crystal, space group, system, theory, remark, result, experimental value
TiRh₂Sn, "I4/mmm, #139", "(100) facet, film thickness 6.1 Å", DFT (r2SCAN), -, avg. NN distance r_NN 2.680 angstrom; film thickness measured between the outermost atomic centers 4.619 angstrom; separation of the closest pair of atoms 2.637 angstrom, -
Hf₂Nb₂CN₂, "Imm2, #44", "neutral Nb vacancy (VNb) (5-fold site), 35-atom supercell", hybrid DFT (HSE06), -, D(E) averaged from about 0.4 eV below to about 0.4 eV above E_F 0.347 states/eV per atom, -
1T-PtTe₂, -, "substitutional Fe impurity at the Pt site (FePt), 1/9 substitution", hybrid DFT (HSE06), -, substitution energy E_sub 1.64 eV, -
Nb₂MoSe₆, "C2/m, #12", "two-dimensional crystal, 2-layer stack", v2-sregTM, -, D(E) averaged from about 0.2 eV below to about 0.2 eV above E_F 0.295 states/eV per atom, -
MgTi₂Ir₂Co₂Al, "P4̄m2, #115", "neutral Co-on-Mg antisite (CoMg), 32-atom supercell", PBEsol+DMFT, -, largest long-lived d-shell local moment in the paramagnetic state 1.646 μ_B; largest instantaneous d-shell magnetic moment 1.871 μ_B, -
Mg3MoO6, R-3, -, r2SCAN0, -, calculated largest energy gap near the Fermi level 4.830 eV; calculated E_LUMO − E_HOMO 4.830 eV, -
Y4ZnN3, P63/mmc, "neutral H interstitial, 48-atom cell, from the pure elements", r2SCAN+rVV10, -, formation energy -0.37 eV, -
CaF₂, "Fm3̄m, #225", "substitutional Nb impurity at the Ca site (NbCa), x_Nb = 7.69%", DFT (r2SCAN), doubtful: the cell's symmetry or starting geometry may have kept it from a lower structure, calculated E_LUMO − E_HOMO 0.000 eV, -
Ca3V2O8, C2/m, "Zr substituting for V, 1 in 8", r2SCAN+D3(BJ)-ATM, doubtful: it includes the strain energy of another functional's geometry, substitution energy E_sub 1.92 eV, -
Mn3Ga, -, "(10-10) film, about 9 Å thick, with Al for the outermost Ga", DFT (r2SCAN), doubtful, magnetic moment 1.40 μB per atom, -
LuAuSi, "P6̄m2, #187", "substitutional In impurity at the Si site (InSi), 1/8 substitution", DFT-PBEsol, -, D(E) averaged from about 0.4 eV below to about 0.4 eV above E_F 0.218 states/eV per atom, -
tetradymite (Bi₂Te₂S), "R3̄m, #166", "substitutional Er impurity at the Bi site (ErBi), 1/14 substitution", rVV10, -, a-axis length 4.331 angstrom; lattice parameter c 30.24 angstrom; mean distance between the dopant and its 6 nearest neighbours 2.962 angstrom; relative change in mean atomic volume -0.422 %, -
Sc₂Cu₂Sn, "P4/mbm, #127", "(101) facet, film thickness 7.8 Å", hybrid DFT (HSE06), -, calculated band gap 0.00 eV, -
PbPo, "Fm3̄m, #225", "(001) facet, film thickness 13.1 Å", hybrid DFT (HSE06), -, calculated lowest direct bandgap 1.173 eV, -
ordered GaSe₀.₇₅S₀.₂₅, "Pmn2₁, #31", "neutral Ga vacancy (VGa) (site 4 of 4), 32-atom supercell, elemental reference states", HSE06+D3(BJ), doubtful: it includes the strain energy of another functional's geometry, formation energy 3.23 eV, -
Zn4AlIn3N4O4, P1, -, hybrid DFT (HSE06), doubtful: it includes the strain energy of another functional's geometry, enthalpy of mixing ΔH_mix from the Pca21 end members ZnAlNO and ZnInNO 14.01 meV atom⁻¹, -
GeP, P-3m1, "sheet, 1 layer", HSE06+D3(BJ), -, calculated band gap 2.05 eV, bulk GeP (C2/m): band gap = 0.9 eV
Ti3Mo3Al2, R32, "(10-10) surface, 10.2 Å film", HISS, -, D(E) averaged from about 0.2 eV below to about 0.2 eV above E_F 0.616 states/eV per atom, -
Co3Zn, R-3m, -, DFT-PBEsol, -, a-axis length 2.501 angstrom; lattice parameter c 24.30 angstrom; ρ_calc 9.168 g/cm^3; avg. NN distance r_NN 2.439 angstrom; separation of the closest pair of atoms 2.419 angstrom, -
ordered Rb₀.₅K₂.₅P, "P3m1, #156", -, DFT (r2SCAN), -, formation enthalpy -0.34 eV per atom, -
PVS₄, "P1̄, #2", -, rVV10, -, D(E) averaged from about 0.4 eV below to about 0.4 eV above E_F 0.368 states/eV per atom; highest spin moment of any atom 1.064 μ_B, -
Pd₅In₆, "C2/m, #12", -, DFT (r2SCAN), -, a-axis length 7.999 angstrom; b-axis lattice constant 13.61 angstrom; lattice parameter c 4.573 angstrom, -
Sc3In2Al3N8, P3m1, -, optB88-vdW, doubtful: it includes the strain energy of another functional's geometry, formation enthalpy -1.30 eV per atom, -
Co₅Pd, "P3̄m1, #164", "(101̄0) facet, film thickness 4.4 Å", MEAM (force field), -, surface energy γ 2.06 J m-2, -
La2Rh5B4, Fmmm, -, DFT (r2SCAN), -, formation enthalpy -0.76 eV per atom, -
Mn2CoAl2B2, Cmmm, "(100) surface, 4.3 Å film", r2SCAN+rVV10, -, magnetic moment 1.05 μB per atom, -
Ba₄PdCuZn₂, "P6̄m2, #187", "(112̄0) facet, film thickness 6.7 Å", hybrid DFT (HSE06), doubtful, D(E) averaged from about 0.2 eV below to about 0.2 eV above E_F 0.727 states/eV per atom, -
As₃SeS₂Cl₃, "R3, #146", -, HSE06+D3(BJ), -, electron effective mass m* 0.37 m_0, -
KLi₂SbSe₄, "I4̄2m, #121", -, HSE12, -, calculated band gap 2.67 eV, -
FePt₃Ni₂, "P1̄, #2", -, EAM (force field), -, mean atomic volume 12.7 Å^3/atom, -
Ag₇Cu, "Cmmm, #65", -, DFT-PBEsol, -, D(E) averaged from about 0.4 eV below to about 0.4 eV above E_F 0.256 states/eV per atom, -
In, "P4₁32, #213", "(001) facet, film thickness 6.0 Å", WC, -, calculated band gap 0.00 eV, "bulk In (I4/mmm): band gap = 0 eV (a metal, no gap)"